DFT results

- BaC4O4 in C2/m, no. 12: r2SCAN+rVV10 volume 14.1 Å3/atom; vs measured: BaC4O4 (I4/mcm): volume = 13.94 Å³/atom (diffraction)
- CaLa3Sb2 in I4mm, no. 107: GGA-PBEsol volume 31.0 Å3/atom
- AsCuLi in P4/nmm, no. 129: r²SCAN volume 15.2 Å3/atom
- B2 NiAl in Pm-3m: r²SCAN volume 11.7 Å3/atom; vs measured: volume = 11.96 Å³/atom (diffraction)
- BaPdH3 in P4/mbm: GGA-PBEsol volume 12.4 Å3/atom
- CGaTiV in P-6m2, no. 187: r²SCAN volume 12.6 Å3/atom
- LiMoO2(PO4) in P1: r²SCAN volume 11.1 Å3/atom; vs measured: LiMoO2(PO4) (P21/c): volume = 12.47 Å³/atom (293 K, diffraction)
- LaPt3Cd4 in P4/mmm: GGA-PBEsol volume 21.3 Å3/atom
- O6Pb2TeZn in R3m, no. 160: r²SCAN volume 13.0 Å3/atom
- SiPCl in P3m1: r2SCAN+D4 volume 22.7 Å3/atom
- InTe in Fm-3m: r2SCAN+rVV10 volume 29.6 Å3/atom; vs measured: volume = 29.22 Å³/atom (diffraction)
- NNiSr in P42/mmc, no. 131: r2SCAN+rVV10 volume 16.4 Å3/atom
- Nb3S6Sb in P6322, no. 182: r²SCAN volume 20.4 Å3/atom
- AgGaK4S4 in I222, no. 23: r²SCAN volume 27.5 Å3/atom
- D03 AlFe3: r²SCAN volume 12.1 Å3/atom
- CdCl in Cmc21, no. 36: r2SCAN+rVV10 volume 27.1 Å3/atom
- InNY3 in Pm-3m, no. 221: r²SCAN volume 22.3 Å3/atom
- B2CdO6Ti in R-3, no. 148: r2SCAN+rVV10 volume 10.0 Å3/atom
- BiF4HgSn2 in P-1, no. 2, NM calculation: r²SCAN volume 22.0 Å3/atom
- As4Te3S3 in P21/m: r2SCAN+rVV10 volume 25.5 Å3/atom
- CuNaO2 in Pnma, no. 62: r²SCAN volume 11.2 Å3/atom; vs measured: CuNaO2 (C2/m): volume = 11.44 Å³/atom (diffraction)
- delta-Al3Pd2: r2SCAN+rVV10 volume 15.8 Å3/atom
- AgZn in P4/mmm: r²SCAN volume 15.5 Å3/atom; vs measured: AgZn (Pm-3m): volume = 15.72 Å³/atom (diffraction)
- Al2LaOs3 in P6/mmm, no. 191: GGA-PBE volume 17.9 Å3/atom